First-principles data

formula	space group	case	experimental value	functional	result
Tl2Hg3Se4	C2/c	on the r2SCAN+rVV10 structure	optical gap = 1.57 eV (at an unstated temperature)	LC-ωPBE	theoretical band gap 6.11 eV
marcasite CrSb₂	-	based on the r2SCAN crystal structure	band gap = 0.07 eV (marcasite)	HISS	theoretical band gap 0.00 eV
Hg₃Cs₂I₈	Cm, monoclinic	structure relaxed with r2SCAN+rVV10	-	an optimally tuned hybrid with spin-orbit coupling	theoretical lowest direct bandgap 3.47 eV
cotunnite-type PbBr2	Pnma	-	volume = 30.32 Å³/atom (diffraction)	BEEF-vdW	volume 40.4 Å^3/atom
cubic Laves phase Al₂Lu	Fd3̄m, cubic	-	-	DFT (PBEsol)	E_form -0.49 eV per atom
CuInTe2	I-42d	-	a = 6.179, c = 12.36 Å	DFT (r2SCAN)	lattice parameter along the a axis 6.249 Å; unit-cell edge length c 12.477 Å
Sb₂O₅	C2/c, monoclinic	-	a = 12.65, b = 4.78, c = 5.42 Å (powder, X-ray diffraction, on the paper's own axes)	LAK	lattice parameter along the a axis 12.803 Å; unit cell dimension b 4.837 Å; unit-cell edge length c 5.489 Å; β 103.61 degrees
Mn₃Sm₂Sb₄S₁₂	C2/m, monoclinic	-	volume = 22.05 Å³/atom (293 K, diffraction)	r2SCAN0	volume 22.4 Å^3/atom